With DFT (PBE), we obtain for Nb<sub>3</sub>TiN<sub>4</sub> [P-6m2, #187] (-1% biaxial strain in the (0001) plane) an out-of-plane strain ε<sub>⊥</sub> for the (0001) orientation of 0.323 %. With DFT (PBE), we obtain for PbSb2O6 [P-31m] (+1% biaxial strain in the (11-20) plane) an out-of-plane strain ε<sub>⊥</sub> for the (11-20) orientation of -0.734 %. With HSE06@PBE, we obtain for ordered Mg<sub>0.375</sub>Zn<sub>0.625</sub>O [Amm2, #38] a calculated E<sub>g</sub>^dir of 3.362 eV. As measured, Pt (Fm-3m) has a C44 of 76 GPa (fcc), a Poisson's ratio of 0.39, a longitudinal speed of sound of 3.96 km/s (polycrystal, 293 K), a transverse speed of sound of 1.67 km/s (298 K) and a Debye temperature of 234 K (0 K). With RPBE, we obtain for Pt an elastic modulus C<sub>44</sub> of 60.04 GPa, a polycrystalline Poisson's ratio ν (Hill average) of 0.397, a polycrystalline longitudinal sound velocity of 3.808 km/s, a polycrystalline shear wave velocity of 1.577 km/s and a θ<sub>D</sub>^el of 211.3 K.